First-principles data

| Compound | Symmetry | experiment | Method | Remark | Result |
|---|---|---|---|---|---|
| CaB4 | P4/mbm | - | r²SCAN | metallic, and in good metals electrons carry most of the heat | carrier thermal conductivity at 300 K according to the Wiedemann–Franz law 29 W/(m K); ratio of bulk modulus to shear modulus 1.22; compressional wave velocity 10.8 km/s; shear-wave speed cs 6.78 km/s; Debye velocity 7.47 km/s; Debye temperature θD 1017 K; amorphous limit of the lattice thermal conductivity 2.8 W/(m K) |
| Al2AuY | Cmcm, orthorhombic | - | r²SCAN | metallic, and in good metals electrons carry most of the heat | carrier thermal conductivity at 300 K according to the Wiedemann–Franz law 35 W/(m K); ratio of bulk modulus to shear modulus 1.64; compressional wave velocity 5.09 km/s; shear-wave speed cs 2.95 km/s; Debye velocity 3.27 km/s; Debye temperature θD 363 K; amorphous limit of the lattice thermal conductivity 0.85 W/(m K) |
| Co4FeMn3 | P4/mmm, tetragonal | - | r²SCAN | metallic, and in good metals electrons carry most of the heat | electronic thermal conductivity at 300 K from the Wiedemann–Franz law (PBEsol) 67 W/(m K); ratio of bulk modulus to shear modulus 1.74; compressional wave velocity 6.62 km/s; shear-wave speed cs 3.77 km/s; Debye velocity 4.19 km/s; Debye temperature θD 553 K; amorphous limit of the lattice thermal conductivity 1.5 W/(m K) |
| In3Rh | P42/mnm, tetragonal | - | r²SCAN | metallic, and in good metals electrons carry most of the heat | carrier thermal conductivity at 300 K according to the Wiedemann–Franz law 10 W/(m K); ratio of bulk modulus to shear modulus 1.80; compressional wave velocity 4.28 km/s; shear-wave speed cs 2.42 km/s; Debye velocity 2.69 km/s; Debye temperature θD 285 K; amorphous limit of the lattice thermal conductivity 0.64 W/(m K) |
| Ti6CSb | R-3 | - | r²SCAN | metallic, and in good metals electrons carry most of the heat | carrier thermal conductivity at 300 K according to the Wiedemann–Franz law 11 W/(m K); ratio of bulk modulus to shear modulus 1.70; compressional wave velocity 6.64 km/s; shear-wave speed cs 3.81 km/s; Debye velocity 4.24 km/s; Debye temperature θD 498 K; amorphous limit of the lattice thermal conductivity 1.2 W/(m K) |
| CsCl-type AgY | - | - | r²SCAN | metallic, and in good metals electrons carry most of the heat | carrier thermal conductivity at 300 K according to the Wiedemann–Franz law 40 W/(m K); ratio of bulk modulus to shear modulus 2.38; compressional wave velocity 4.06 km/s; shear-wave speed cs 2.11 km/s; Debye velocity 2.36 km/s; Debye temperature θD 244 K; amorphous limit of the lattice thermal conductivity 0.56 W/(m K) |
| BSb3Zr5 | P63/mcm, hexagonal | - | r²SCAN | metallic, and in good metals electrons carry most of the heat | electronic thermal conductivity at 300 K from the Wiedemann–Franz law (PBEsol) 22 W/(m K); ratio of bulk modulus to shear modulus 1.54; compressional wave velocity 5.52 km/s; shear-wave speed cs 3.25 km/s; Debye velocity 3.60 km/s; Debye temperature θD 395 K; amorphous limit of the lattice thermal conductivity 0.91 W/(m K) |
| L12 lanthanum tristannide | - | Debye temperature = 205 K (calorimetric, experimental value quoted from Bucher et al.) | r²SCAN | metallic, and in good metals electrons carry most of the heat | carrier thermal conductivity at 300 K according to the Wiedemann–Franz law 28 W/(m K); ratio of bulk modulus to shear modulus 2.43; compressional wave velocity 3.51 km/s; shear-wave speed cs 1.81 km/s; Debye velocity 2.03 km/s; Debye temperature θD 200 K; amorphous limit of the lattice thermal conductivity 0.43 W/(m K) |
| AlMo2Ru | Immm, orthorhombic | - | r²SCAN | metallic, and in good metals electrons carry most of the heat | carrier thermal conductivity at 300 K according to the Wiedemann–Franz law 63 W/(m K); ratio of bulk modulus to shear modulus 1.89; compressional wave velocity 6.77 km/s; shear-wave speed cs 3.77 km/s; Debye velocity 4.20 km/s; Debye temperature θD 513 K; amorphous limit of the lattice thermal conductivity 1.3 W/(m K) |
| Ca2Ge3Zn6 | P-62m, hexagonal | - | r²SCAN | metallic, and in good metals electrons carry most of the heat | carrier thermal conductivity at 300 K according to the Wiedemann–Franz law 13 W/(m K); ratio of bulk modulus to shear modulus 1.57; compressional wave velocity 4.75 km/s; shear-wave speed cs 2.79 km/s; Debye velocity 3.09 km/s; Debye temperature θD 347 K; amorphous limit of the lattice thermal conductivity 0.82 W/(m K) |
| SrZn2Al2 | I4/mmm | - | r²SCAN | metallic, and in good metals electrons carry most of the heat | carrier thermal conductivity at 300 K according to the Wiedemann–Franz law 69 W/(m K); ratio of bulk modulus to shear modulus 1.38; compressional wave velocity 5.26 km/s; shear-wave speed cs 3.20 km/s; Debye velocity 3.53 km/s; Debye temperature θD 385 K; amorphous limit of the lattice thermal conductivity 0.87 W/(m K) |
| Al3CuIrNiZr3 | P-6, hexagonal | - | r²SCAN | metallic, and in good metals electrons carry most of the heat | carrier thermal conductivity at 300 K according to the Wiedemann–Franz law 15 W/(m K); ratio of bulk modulus to shear modulus 2.05; compressional wave velocity 5.76 km/s; shear-wave speed cs 3.13 km/s; Debye velocity 3.49 km/s; Debye temperature θD 408 K; amorphous limit of the lattice thermal conductivity 1.0 W/(m K) |
| Si6V2W | C222, orthorhombic | - | r²SCAN | metallic, and in good metals electrons carry most of the heat | carrier thermal conductivity at 300 K according to the Wiedemann–Franz law 17 W/(m K); ratio of bulk modulus to shear modulus 1.19; compressional wave velocity 8.07 km/s; shear-wave speed cs 5.08 km/s; Debye velocity 5.60 km/s; Debye temperature θD 712 K; amorphous limit of the lattice thermal conductivity 1.9 W/(m K) |
| Ge2IrRu | Pmc21, orthorhombic | - | r²SCAN | metallic, and in good metals electrons carry most of the heat | carrier thermal conductivity at 300 K according to the Wiedemann–Franz law 12 W/(m K); ratio of bulk modulus to shear modulus 2.13; compressional wave velocity 5.24 km/s; shear-wave speed cs 2.82 km/s; Debye velocity 3.15 km/s; Debye temperature θD 381 K; amorphous limit of the lattice thermal conductivity 1.0 W/(m K) |
| P4Zr7 | C2/m, monoclinic | - | r²SCAN | metallic, and in good metals electrons carry most of the heat | electronic thermal conductivity at 300 K from the Wiedemann–Franz law (PBEsol) 6.7 W/(m K); ratio of bulk modulus to shear modulus 2.07; compressional wave velocity 6.20 km/s; shear-wave speed cs 3.36 km/s; Debye velocity 3.75 km/s; Debye temperature θD 421 K; amorphous limit of the lattice thermal conductivity 1.0 W/(m K) |
| AgAlScZn | F-43m, cubic | - | r²SCAN | metallic, and in good metals electrons carry most of the heat | carrier thermal conductivity at 300 K according to the Wiedemann–Franz law 60 W/(m K); ratio of bulk modulus to shear modulus 2.51; compressional wave velocity 5.04 km/s; shear-wave speed cs 2.57 km/s; Debye velocity 2.88 km/s; Debye temperature θD 334 K; amorphous limit of the lattice thermal conductivity 0.86 W/(m K) |